Computed values

Compound & Symmetry & System & Theory & Result & experiment \\
\hline
ilmenite-type ZnSnO3 & - & (11-20) facet, 10.6 Å thin film & HSE06 & theoretical minimum vertical band gap 3.102 eV & bulk ZnSnO3 (R-3): optical gap = 3.7 eV (at an unstated temperature, by optical absorption) \\
La4PS3 & I4/mmm & - & r²SCAN & bulk modulus B 82 GPa & - \\
La2NbO5 & I4/m & F_i⁰ defect, 32-atom simulation cell & PBEsol & theoretical E_gap (HOMO-LUMO) 0.000 eV & - \\
SrPd2Ga & P63/mmc & (10-10) surface, 7.5 Å film & SOGGA & work function φ 3.3 eV & - \\
BiAsSe3 & R3m & freestanding sheet, 1L & rVV10 & formation energy -0.1 eV per atom & - \\
MgHgZnTe3 & Cm & Cd substituting for Hg, 1 in 6 & PBEsol & ΔE_sub -0.5 eV & - \\
Nb4Ru & C2/m & (110) facet, 12.7 Å thin film & HSE06 & work function φ 4.1 eV & - \\
Heusler ScPd2Pb & - & - & PBEsol & atomic volume 18 Å³ per atom & - \\